DFT results

According to r2SCAN, Pd₉Cu₂Sn in P4/mmm has a formation energy of -0.19 eV/atom.
At the r2SCAN level, LiAg₂PO₄ in I4̄ shows a formation energy of -1.68 eV/atom.
At the r2SCAN level, PdIn in Pm3̄m shows a formation energy of -0.57 eV/atom. Experiment gives it a formation enthalpy of -122.8 kJ/mol (powder, 320 K, liquid-tin solution calorimetry).
According to r2SCAN+rVV10, Nd₂B₆O₁₀(OH)₄·H₂O in C2/c has a formation energy of -2.42 eV/atom.
At the r2SCAN level, CrFe₂Pd₆ in Fmmm shows a formation energy of -0.17 eV/atom.
At the r2SCAN+rVV10 level, KTl2RuBr8 in P2/m shows a formation energy of -0.79 eV/atom.
At the r2SCAN level, Li₈NpO₆ in R3̄ shows a formation energy of -2.31 eV/atom.
According to r2SCAN, NbRh₆Zn₅ in Cmmm has a formation energy of -0.55 eV/atom.
At the r2SCAN+U+rVV10 level, CsTl₂TiI₆ in P1 shows a formation energy of -0.96 eV/atom.
At the r2SCAN+rVV10 level, K₃HgBr₅ in I4/mcm shows a formation energy of -1.48 eV/atom.
At the r2SCAN level, CaMgIr in Pnma shows a formation energy of -0.36 eV/atom.
At the r2SCAN+U level, La₃CeCu₂O₈ in P4mm shows a formation energy of -3.00 eV/atom.
According to r2SCAN, silica in P6₅22 has a formation energy of -3.00 eV/atom. As measured, SiO2 (amorphous, glass) has a formation enthalpy of -903.49 kJ/mol.
At the r2SCAN level, Rh₃CuB₂ in C2/m shows a formation energy of -0.25 eV/atom.
At the r2SCAN level, Ta₅Mo in P2/m shows a formation energy of -0.05 eV/atom.
At the r2SCAN level, CoIn₃ in Pnma shows a formation energy of 0.05 eV/atom.